[B3LYP+D3(BJ)-ATM] hafnium titanate (C2/m, monoclinic): theoretical electronic band gap = 5.34 eV [measured: HfTiO4 (orthorhombic, Pbcn): optical gap = 3.42 eV (film, as deposited, indirect allowed transition, XPS Hf:Ti 0.48:0.52, optical absorption)]
[revPBE] tungsten ditelluride, 2D sheet: ionization potential = 4.54 eV
[PBE+D3(BJ)] Ag2Ga2SSe3 (P3m1): density ρ = 5.565 g/cm3, avg. NN distance r_NN = 2.538 angstrom, a-axis lattice constant = 4.217 angstrom, lattice parameter c = 12.09 angstrom, average Ag-site bond length (4 nearest neighbors) = 2.486 angstrom
[r²SCAN] maricite NaMnPO4 (Pnma), -1.5% biaxial strain in the (100) plane (remark: not the ground state): average volume per atom = 11.6 A^3/atom [measured: unstrained NaMnPO4 (Pnma): volume = 11.46 Å³/atom (diffraction)]
[GGA-PBE] LiAlO2 (R3m): E_form = -2.65 eV/atom [measured: LiAlO2 (phase not stated): formation enthalpy = -1188.7 kJ/mol (298 K)]
[PET-OMat-S (machine-learned potential)] FeCo2NiB4 (Pm, monoclinic), pressurized to 4 GPa: average volume per atom = 7.7 A^3/atom
[GGA-PBEsol] Sn2SSe3 (C2, monoclinic): a-axis lattice constant = 8.197 angstrom, cell length b = 10.57 angstrom, lattice parameter c = 8.194 angstrom, density ρ = 4.736 g/cm3, avg. NN distance r_NN = 2.495 angstrom, β angle of the conventional unit cell = 90.85 °
[HSE06@PBE] platinum disulfide, 2D sheet: theoretical electronic band gap = 2.63 eV
[PBE+D3(BJ)] Al4S3Se3 (P2/m), +1.5% uniaxial strain along [100], other dimensions held (remark: doubtful): direction-averaged hole mass m_h (harmonic mean) = 0.577 m_e
[RPBE] MgCd3Hg3Te7 (R3m, rhombohedral), +1% (0001) biaxial strain: theoretical direct gap E_g,dir = 0.355 eV
[GGA-PBEsol] zinc blende ZnSe (F-43m, cubic), +1% (001) biaxial strain: theoretical direct gap E_g,dir = 1.148 eV [measured: ZnSe (F-43m): band gap = 2.7 eV (p-type)]
[MACE-MPA-0 (machine-learned potential)] V3Mn3Ga2N2 (P-4m2, tetragonal), -1.5% (110) biaxial strain: energy difference ΔE with respect to the unstrained lattice = 4.554 meV atom⁻¹, average in-plane stress (tensile positive) = -4.096 GPa
[revPBE] LuPd3 (Pm-3m, cubic): E_form = -0.83 eV/atom
[r²SCAN] LaYAlGaO6 (R3, rhombohedral), (0001) in-plane biaxial strain of +3%, no out-of-plane cell relaxation: direction-averaged hole mass m_h (harmonic mean) = 1.140 m_e
[PET-OMat-S (machine-learned potential)] Hf4GaN3 (P6_3/mmc, hexagonal) (remark: without LO-TO splitting): ω_max(Γ) = 542 cm⁻¹
[GGA-PBE] NbTa2O6 (P-3m1, trigonal), -2.4% (0001) biaxial strain: out-of-plane strain ε_⊥ for the (0001) orientation = 4.415 %
[GGA-PBE] MgZnHf2O6 (R3) (remark: doubtful: it includes the strain energy of another functional's geometry): E_form = -2.82 eV/atom
[DFT-LDA] Ge2PBr, sheet, -2.4% biaxial strain in its plane: CBM depth below vacuum = 4.70 eV
[GGA-PBE] CdGeAs2 (P3m1), at 2 GPa: electronic density of states near the Fermi level (within about 0.2 eV) = 0.367 states/eV per atom, ⟨v_F⟩ = 3.961 10⁵ m/s
[GGA-PBE] α-cobalt, +0.8% (0001) biaxial strain: out-of-plane strain ε_⊥ for the (0001) orientation = -0.419 %
[GFN1-xTB (tight binding)] Nb2WMoS8 (P-6m2) (remark: doubtful: it relaxed to a cell whose proportions differ from the given one's by over 8%): average volume per atom = 16.9 A^3/atom
[GGA-PBEsol] titanium orthosilicate (P2, monoclinic), -0.5% (001) biaxial strain: a-axis lattice constant = 5.786 angstrom, cell length b = 5.302 angstrom, lattice parameter c = 9.248 angstrom, density ρ = 2.457 g/cm3, avg. NN distance r_NN = 1.676 angstrom, shortest O–neighbor distance in the first coordination shell = 1.626 angstrom
[GGA-PBEsol] Cd2Bi2S4IBr (Cm, monoclinic), +3.6% (001) biaxial strain: average volume per atom = 26.2 A^3/atom
[GGA-PBEsol] zirconium germanate (R-3m, rhombohedral), +2.4% [1-100]/[0001] shear strain: electron effective mass m* = 0.80 m_e